Calculated properties

HSE predicts that ScInSe2 (#194) has a calculated band gap of 0.47 eV.

HSE gives RbSr3Cu11CoO16 (#8) a calculated band gap of 2.01 eV.

DD-r²SCANH with spin-orbit coupling predicts that MoSeS (#156) has a calculated band gap of 0.91 eV. In the lab, MoSeS (Janus 1H monolayer, P3m1) shows an optical gap of 1.75 eV (monolayer, 77 K, photoluminescence).

HSE predicts that Ca3N2 (#164) has a calculated band gap of 2.81 eV. As measured, Ca3N2 (α, anti-bixbyite, Ia-3) has a band gap of 1.55 eV.

HSE predicts that HgCdHf2O6 (#146) has a calculated band gap of 3.44 eV.

HSE predicts that GdBi11O12(SO3)6 (#1) has a calculated band gap of 3.70 eV.

HSE gives Ag3BS3 (R3c) a calculated band gap of 1.59 eV.

r²SCAN predicts that Ga3O4F (#58) has a calculated band gap of 3.60 eV.

TASK predicts that MgZnSi2O6 (R3) has a calculated band gap of 6.35 eV.

HSE gives AuInO2 (#166) a calculated band gap of 1.06 eV.

r²SCAN predicts that RbVF6 (R-3) has a calculated band gap of 3.65 eV.

HSE predicts that BaBPO5 (P3121) has a calculated band gap of 7.53 eV.

r²SCAN+rVV10 predicts that Ca7Cd4Sb4Te5 (P-3m1) has a calculated band gap of 1.11 eV.

DD-r²SCANH with spin-orbit coupling predicts that Sr6YAl(BO3)6 (#148) has a calculated band gap of 8.70 eV.

r²SCAN+rVV10 gives CaSb3S3Br5 (Pm) a calculated band gap of 2.06 eV.

r²SCAN predicts that InGa2Al3As6 (C222) has a calculated band gap of 1.46 eV.

HSE gives CuGa3As2Se2 (#115) a calculated band gap of 0.97 eV.

HSE predicts that GdLuAl2O6 (#31) has a calculated band gap of 7.41 eV.

HSE06+D3 predicts that Cs2Li2Cu2Te3 (#119) has a calculated band gap of 1.74 eV.

r²SCAN predicts that Mg32Hf4BiN3 (P-3m1) has a calculated band gap of 0.00 eV.

HSEsol gives K3SiH3S2 (#108) a calculated band gap of 4.34 eV.

HSE predicts that Y3TaO7 (#20) has a calculated band gap of 5.18 eV.

HSE gives CsCdZn3Ga3Al2Te3Se9 (#1) a calculated band gap of 2.72 eV.

G0W0 with spin-orbit coupling gives ZnInAlSnN4 (#7) a calculated band gap of 2.25 eV.